formula; space group; case; functional; volume [Å³/atom]; measured
BiP₃; #166; 2 GPa; PET-MAD-S 1.6 (machine-learned potential); 23; -
CrN₄Nb₃; #44; -1.5% (010) biaxial strain; PBEsol; 10; -
Cs₂Mg₃N₂S; #191; -; LDA; 30; -
Hg₂La; #191; -1% (0001) biaxial strain; r2SCAN; 27; unstrained Hg2La (P6/mmm): volume 25.83 Å³/atom (diffraction)
ordered Sn₀.₂₅Si₀.₇₅O₂; #143; 1.5 GPa; PBEsol; 17; -
C₄Hf₆N₃Nb; #160; -; PET-OMAD-S (machine-learned potential); 12; -
KO; #189; -; PBE; 19; KO (Cmce): volume 19.10 Å³/atom (diffraction)
Co₃Fe₄Ni; #229; -; EAM (force field); 11; -
CoIr₂RuSi₄; #6; 6 GPa; r2SCAN; 13; -
MgZnSnO4; Imma; +1.6% biaxial strain in the (001) plane; PBEsol; 12; -
cinnabar-type HgSe; #154; -; PBE+D3(BJ); 26; HgSe (F-43m): volume 28.15 Å³/atom (diffraction)
CuNi₂Zn₃; #123; -; PBEsol; 12; -
ordered Mg₀.₅Zn₀.₅O; #156; P3m1 chemical order, 50% hetero-pairs; PBE; 12; -
Sn5Si; P-3m1; -; GFN1-xTB (tight binding); 32; -
GeSSe; #156; uniaxially strained by +2% along [112̄0]; LDA; 20; -
CuO; #129; -; rev-vdW-DF2; 12; CuO (C2/c): volume 9.85 Å³/atom (diffraction)